Computed values

Within GGA-PBEsol, cubic C (Fd$\bar{3}$m, No. 227) is found to have a Voigt–Reuss–Hill shear modulus of 526.7 GPa, a Young's modulus (Voigt–Reuss–Hill average) of 1137 GPa, a C11 of 1069 GPa, a C12 of 141.8 GPa, a C44 of 573.6 GPa and a frequency of the highest optical mode at Γ in the computed cell of 1306 cm^-1. As measured, C (Fd-3m) has a shear modulus of 536 GPa (diamond, Voigt average of single-crystal constants), a Young's modulus of 1100 GPa (diamond), a C11 of 1076 GPa (diamond, 300 K), a C12 of 124 GPa (single crystal, 300 K) and a C44 of 576 GPa (cubic, single crystal).
L12 Cu$_3$Pd (Pm$\bar{3}$m, No. 221) was studied in PET-OMAD-S (machine-learned potential), where its Voigt–Reuss–Hill shear modulus equals 55.69 GPa, its Young's modulus (Voigt–Reuss–Hill average) equals 150.2 GPa, its frequency of the highest optical mode at Γ in the computed cell equals 244.4 cm^-1, its mixing energy relative to Pd and Cu in the Fm$\bar{3}$m structure equals -96.28 meV per atom, its Poisson's ratio from the Hill-averaged bulk and shear moduli equals 0.348 and its polycrystalline longitudinal sound velocity equals 4.866 km/s.
In2AlAs3 (P-3m1) was studied in PET-OMAD-S (machine-learned potential), where its Voigt–Reuss–Hill shear modulus equals 28.32 GPa, its Young's modulus (Voigt–Reuss–Hill average) equals 74.74 GPa, its C11 equals 106.5 GPa, its C12 equals 42.68 GPa, its C13 equals 56.31 GPa and its C33 equals 97.35 GPa.
CuAu-ordered Ga$_{0.5}$Al$_{0.5}$N (under biaxial strain of -0.5% in the (001) plane) was studied in GGA-PBEsol, where its Voigt–Reuss–Hill shear modulus equals 111.3 GPa, its Young's modulus (Voigt–Reuss–Hill average) equals 281.5 GPa, its C11 equals 389.5 GPa, its C12 equals 54.60 GPa and its C13 equals 155.8 GPa.
3R-WS$_2$ was studied in rev-vdW-DF2, where its Voigt–Reuss–Hill shear modulus equals 42.08 GPa, its Young's modulus (Voigt–Reuss–Hill average) equals 102.1 GPa, its C11 equals 243.6 GPa, its C12 equals 54.92 GPa and its C13 equals 14.02 GPa. In the lab, WS2 (P63/mmc) shows a Young's modulus of 302.4 GPa (monolayer).
Within GGA-PBEsol, antiperovskite Sr$_3$NSb (under biaxial strain of +0.8% in the (111) plane) is found to have a Voigt–Reuss–Hill shear modulus of 40.41 GPa, a Young's modulus (Voigt–Reuss–Hill average) of 94.62 GPa, a strain energy of 1.155 meV per atom, an average in-plane stress (tensile positive) of 0.896 GPa and a Poisson's ratio from the Hill-averaged bulk and shear moduli of 0.171.
Within PET-OMAD-S (machine-learned potential), Li2O (Fm-3m) (at 10 GPa) is found to have a Voigt–Reuss–Hill shear modulus of 85.61 GPa, a Young's modulus (Voigt–Reuss–Hill average) of 206.3 GPa, a C11 of 255.3 GPa, a C12 of 47.08 GPa, a C44 of 75.10 GPa and a Poisson's ratio from the Hill-averaged bulk and shear moduli of 0.205. Experimentally, Li2O (Fm-3m) at ambient pressure has a Young's modulus of 140 GPa (ceramic), a C11 of 216 GPa, a C12 of 21.5 GPa (300 K, inelastic neutron scattering) and a C44 of 59 GPa (300 K, inelastic neutron scattering).
orthorhombic Ta$_3$VC$_4$ (Cmmm, No. 65) was studied in SevenNet-l3i5 (machine-learned potential), where its Voigt–Reuss–Hill shear modulus equals 158.3 GPa, its Young's modulus (Voigt–Reuss–Hill average) equals 407.2 GPa, its Poisson's ratio from the Hill-averaged bulk and shear moduli equals 0.286, its polycrystalline longitudinal sound velocity equals 6.544 km/s, its polycrystalline shear wave velocity equals 3.581 km/s and its Debye temperature Θ$_D$ from the average sound velocity equals 538.0 K.
antifluorite Na$_2$Se (Fm$\bar{3}$m, No. 225) (under biaxial strain of -2% in the (110) plane) was studied in GGA-PBEsol, where its Voigt–Reuss–Hill shear modulus equals 15.59 GPa, its Young's modulus (Voigt–Reuss–Hill average) equals 39.47 GPa, its strain energy equals 3.437 meV per atom, its average in-plane stress (tensile positive) equals -1.076 GPa and its Poisson's ratio from the Hill-averaged bulk and shear moduli equals 0.266.
rutile SnO$_2$ (P4$_2$/mnm, No. 136) was studied in GGA-PBEsol, where its Voigt–Reuss–Hill shear modulus equals 87.13 GPa, its Young's modulus (Voigt–Reuss–Hill average) equals 226.8 GPa, its C11 equals 228.0 GPa, its C12 equals 161.5 GPa, its C13 equals 142.6 GPa and its C33 equals 402.0 GPa. Experimentally, it has a shear modulus of 101.67 GPa (rutile, 298 K, Hill average from single-crystal constants, ultrasonic pulse), a Young's modulus of 262 GPa (single crystal, Voigt-Reuss-Hill average of ultrasonic elastic constants), a C11 of 262 GPa (single crystal, ultrasonic pulse superposition), a C12 of 177.2 GPa (single crystal), a C13 of 156 GPa (single crystal, ultrasonic pulse superposition) and a C33 of 449 GPa (single crystal, ultrasonic pulse superposition).
rhombohedral Al4C3 (R-3m) was studied in GGA-PBEsol, where its Voigt–Reuss–Hill shear modulus equals 114.9 GPa, its Young's modulus (Voigt–Reuss–Hill average) equals 279.9 GPa, its C11 equals 331.4 GPa, its C12 equals 120.0 GPa and its C13 equals 53.36 GPa.
WGeTa (I4mm) was studied in SevenNet-l3i5 (machine-learned potential), where its Voigt–Reuss–Hill shear modulus equals 62.53 GPa, its Young's modulus (Voigt–Reuss–Hill average) equals 172.4 GPa, its C11 equals 280.8 GPa, its C12 equals 193.8 GPa, its C13 equals 226.5 GPa and its C33 equals 287.6 GPa.